DFT results

Sr2GeSiC6 (No. 187) by r2SCAN meta-GGA -> V/N 15.1 A^3/atom
Ba2GeP2 (No. 14) by r²SCAN+rVV10 -> V/N 29.4 A^3/atom
La3Y2C (No. 194) by DFT (PBEsol) -> V/N 28.1 A^3/atom
MnPt2 (No. 71) by DFT (PBE) -> V/N 15.0 A^3/atom
LaThN2Br (I4mm) by r²SCAN+rVV10 -> V/N 22.3 A^3/atom
WMnB2 (No. 38) by r2SCAN meta-GGA -> V/N 9.6 A^3/atom
Nb2Cd (No. 69) by r²SCAN+rVV10 -> V/N 18.5 A^3/atom
YTa2O6 (Pmn21) by r2SCAN meta-GGA -> V/N 12.9 A^3/atom
LaBiS2Cl2 (Pmn21) by r2SCAN meta-GGA -> V/N 27.0 A^3/atom
AgTmTe2 (No. 113) by r²SCAN+rVV10 -> V/N 28.4 A^3/atom
SiOS (Cmc21) by r²SCAN+rVV10 -> V/N 18.1 A^3/atom
LuY(BO3)2 (R-3) by r2SCAN meta-GGA -> V/N 11.6 A^3/atom
Ra2Rh5B4 (No. 69) by r2SCAN meta-GGA -> V/N 15.6 A^3/atom
LaAgSi (No. 187) by r2SCAN meta-GGA -> V/N 23.8 A^3/atom
YbOs2P2 (No. 139) by r2SCAN meta-GGA -> V/N 15.7 A^3/atom
NbTe2 (No. 194) by r2SCAN meta-GGA -> V/N 29.3 A^3/atom [expt.: NbTe2 (C2/m): volume 26.20 Å³/atom (diffraction)]
CaPdP (No. 187) by DFT (PBEsol) -> V/N 19.3 A^3/atom
Y2ZrO5 (No. 2) by r2SCAN meta-GGA -> V/N 13.7 A^3/atom
BiSbCl4 (No. 4) by r²SCAN+rVV10 -> V/N 29.2 A^3/atom
ScTi2N3 (P63/mmc) by r2SCAN meta-GGA -> V/N 10.1 A^3/atom
β-Zn2P2O7 (C2/m) by r2SCAN meta-GGA -> V/N 10.8 A^3/atom [expt.: Zn2P2O7 (C2/c): volume 10.96 Å³/atom (diffraction)]
YCuCl (No. 164) by optB86b-vdW -> V/N 23.0 A^3/atom
MgGePCl3 (No. 6) by r²SCAN+rVV10 -> V/N 24.6 A^3/atom
Sr2Hg (No. 123) by r2SCAN meta-GGA -> V/N 39.0 A^3/atom
Hf3B2N2 (No. 166) by r2SCAN meta-GGA -> V/N 10.9 A^3/atom
Bi2Se3 (No. 164) by r²SCAN+rVV10 -> V/N 29.6 A^3/atom [expt.: Bi2Se3 (R-3m): volume 28.38 Å³/atom (diffraction)]
RbLiCu2Cl4 (No. 23) by r²SCAN+rVV10 -> V/N 24.2 A^3/atom
C15 YPt2 by DFT (PBEsol) -> V/N 18.3 A^3/atom [expt.: volume 18.34 Å³/atom (diffraction)]
Zr2CCl2 (No. 164) by r2SCAN meta-GGA -> V/N 19.0 A^3/atom
Mn2ZnAs2 (No. 137) by r2SCAN meta-GGA -> V/N 20.1 A^3/atom [expt.: Mn2ZnAs2 (P-3m1): volume 19.13 Å³/atom (diffraction)]
LaAu2Cd (No. 225) by DFT (PBE) -> V/N 23.6 A^3/atom
LaPtSi (No. 109) by r2SCAN meta-GGA -> V/N 22.3 A^3/atom